Simulation summary

1. Heusler MnCo₂Ge, uniaxially strained by +1.6% along [111]: HSE06 density of states within about 0.2 eV of the Fermi level 0.509 states/eV per atom, spin polarisation near the Fermi level -36.51 %, largest spin moment on one atom 3.688 μB, energy relative to the unstrained cell 1.898 meV/atom, uniaxial stress, positive in tension 2.918 GPa; vs measured: unstrained MnCo2Ge (Fm-3m): ordered moment 3.25 μB (for Mn, XMCD)